1. titanium lead oxide (Ti₆Pb₂O) (space group P3̄m1), (101̄0) facet, 10.3 Å film: PBEsol+DMFT calculated E_gap 0.00 eV
2. Zr2Ge (space group I4/mmm), (100) surface, 7.8 Å film: HSE06 calculated E_gap 0.00 eV
3. Ti-Cr compound Ti₂Cr (space group I4/mmm): HSE06 calculated E_gap 0.00 eV
4. Rb3NiO2, (100) film, about 9 Å thick, with Na for the outermost Rb: r2SCAN calculated E_gap 0.00 eV
5. titanium cobalt germanide (Ti₄CoGe₃) (space group I4/mcm), (1 0 1) facet, 11.0 Å film: r2SCAN+rVV10 calculated E_gap 0.00 eV
6. Cr-Ru compound CrRu₂ (space group C2/m): HSEsol calculated E_gap 0.00 eV
7. Ta-Pt-Pd compound TaPt₂Pd (space group Pmmn), (0 0 1) facet, 14.5 Å film: HISS calculated E_gap 0.00 eV
8. Sc-Pd-In compound Sc₃Pd₂In₃ (space group P6̄2m), (101̄0) facet, 6.4 Å film: PBEsol+DMFT calculated E_gap 0.00 eV
9. fcc Ir, (3 1 1) facet, 13.9 Å film: HSE03 calculated E_gap 0.00 eV; vs experiment: bulk Ir (Fm-3m): band gap = 0 eV (a metal, no gap)
10. CuV2O6 (space group P-1): HSE06 calculated E_gap 3.30 eV
11. tungsten titanium oxide (WTiO₄) (space group I4₁md), (1 1 0) facet, 7.1 Å film: HSE06 (remark: doubtful) calculated E_gap 0.28 eV
12. Ti-Ta-Mn compound TiTaMn (space group I4mm), (1 0 0) facet, 10.6 Å film: PBEsol calculated E_gap 0.00 eV